Computed values

vdW-DF3-opt1 run on La2Rh3Ag (space group R-3m) finished: density of states within about 0.2 eV of the Fermi level = 0.627 states/eV per atom
r2SCAN+rVV10 run on Mo2ZrSe5Te (space group #156) finished: density of states within about 0.2 eV of the Fermi level = 0.352 states/eV per atom
r2SCAN+rVV10 run on intermetallic Mo2IrCo (space group #123) finished: density of states within about 0.2 eV of the Fermi level = 0.525 states/eV per atom, mean Fermi velocity = 6.119 10⁵ m/s
TM run on TiVN2 (space group R-3m), -2.25% biaxial strain in the (0001) plane finished: density of states within about 0.2 eV of the Fermi level = 0.590 states/eV per atom
r2SCAN run on intermetallic Ni3AgIn4 (space group #229) finished: density of states within about 0.2 eV of the Fermi level = 0.365 states/eV per atom
r2SCAN-L run on intermetallic Zr3Au2In (space group #123) finished: density of states within about 0.2 eV of the Fermi level = 0.915 states/eV per atom
r2SCAN run on intermetallic MgSc2Ru (space group #123) finished: density of states within about 0.2 eV of the Fermi level = 0.455 states/eV per atom, mean Fermi velocity = 3.811 10⁵ m/s, shear modulus (Hill average) = 40.10 GPa, Young's modulus (Hill average) = 101.4 GPa, elastic constant C11 = 185.4 GPa, elastic constant C12 = 31.96 GPa
r2SCAN run on Fe2AlB2 (space group Cmmm), +3.6% uniaxial strain along [100] finished: density of states within about 0.2 eV of the Fermi level = 0.164 states/eV per atom, spin polarisation near the Fermi level = 46.28 %, largest spin moment on one atom = 1.606 μB, energy relative to the unstrained cell = 14.01 meV/atom, uniaxial stress, positive in tension = 13.56 GPa; vs measured: unstrained Fe2AlB2 (Cmmm): ordered moment 1.3 μB (for Fe, 8 K, neutron powder diffraction)
PBEsol run on niobium vanadium chloride NbVCl6 (space group #225) finished: density of states within about 0.2 eV of the Fermi level = 0.567 states/eV per atom, spin polarisation near the Fermi level = -36.17 %, largest spin moment on one atom = 1.971 μB
HSE06 run on UCu2Ge2 (space group P4/nmm) finished: density of states within about 0.2 eV of the Fermi level = 0.217 states/eV per atom, spin polarisation near the Fermi level = 30.95 %, largest spin moment on one atom = 2.068 μB; vs measured: UCu2Ge2 (ThCr2Si2 type, I4/mmm): ordered moment 1.6 μB (for U)
PBEsol run on molybdenum antimonide Mo3Sb (space group #223), +3% equibiaxial strain in (001), other strain components zero finished: density of states within about 0.2 eV of the Fermi level = 0.752 states/eV per atom, energy relative to the unstrained cell = 46.05 meV/atom, mean in-plane stress, positive in tension = 14.28 GPa
HSE06 run on intermetallic LaAu2Cu2 (space group #139) finished: density of states within about 0.2 eV of the Fermi level = 0.386 states/eV per atom
HSE06 run on chromium platinum cobalt phosphide CrPt4CoP (space group #123) finished: density of states within about 0.2 eV of the Fermi level = 0.333 states/eV per atom, spin polarisation near the Fermi level = 30.88 %, largest spin moment on one atom = 3.264 μB
r2SCAN run on palladium gold silver silicide PdAuAg2Si6 (space group #3) finished: density of states within about 0.2 eV of the Fermi level = 0.309 states/eV per atom
r2SCAN+D3(BJ) run on CaAuAs (space group P-6m2), +1.2% uniaxial strain along [1-100] finished: density of states within about 0.2 eV of the Fermi level = 0.231 states/eV per atom, mean Fermi velocity = 4.345 10⁵ m/s
WC run on intermetallic Ti3Ni2Cu (space group #164) finished: density of states within about 0.2 eV of the Fermi level = 1.307 states/eV per atom
vdW-DF2 run on MnN2Se2 (space group #164), under biaxial strain of -3% in the (0001) plane finished: density of states within about 0.2 eV of the Fermi level = 0.273 states/eV per atom, spin polarisation near the Fermi level = -49.43 %, largest spin moment on one atom = 2.637 μB
LDA run on In2BSbAs2 (space group #44), uniaxial [100] strain of +0.5% finished: density of states within about 0.2 eV of the Fermi level = 0.120 states/eV per atom
GAM run on intermetallic Ir3Ni3Cu (space group #8) finished: density of states within about 0.2 eV of the Fermi level = 1.566 states/eV per atom
r2SCAN run on Mn2CoPb3 (space group Cmmm) finished: density of states within about 0.2 eV of the Fermi level = 0.484 states/eV per atom, spin polarisation near the Fermi level = -11.46 %, largest spin moment on one atom = 3.858 μB
r2SCAN run on CsIrF6 (space group R-3m), +1.5% uniaxial strain along [0001], other dimensions held (remark: doubtful: the average over energy may be far from the value at the Fermi level itself, and can even change the other way) finished: density of states within about 0.2 eV of the Fermi level = 0.983 states/eV per atom
r2SCAN+rVV10 run on rhodium germanide RhGe (space group #62), strained +1.5% in shear between [010] and [001] finished: density of states within about 0.2 eV of the Fermi level = 0.442 states/eV per atom, energy relative to the unstrained cell = 0.892 meV/atom, shear stress = 1.270 GPa
vdW-DF-C09 run on vanadium selenide V2Se3 (space group #12), uniaxial [010] strain of +0.8% (remark: doubtful: the average over energy may be far from the value at the Fermi level itself, and can even change the other way) finished: density of states within about 0.2 eV of the Fermi level = 0.431 states/eV per atom
r2SCAN run on yttrium copper oxide Y2CuO4 (space group #139) finished: density of states within about 0.2 eV of the Fermi level = 0.097 states/eV per atom, shear modulus (Hill average) = 67.71 GPa, Young's modulus (Hill average) = 178.1 GPa, elastic constant C11 = 312.8 GPa, elastic constant C12 = 180.7 GPa, elastic constant C13 = 56.98 GPa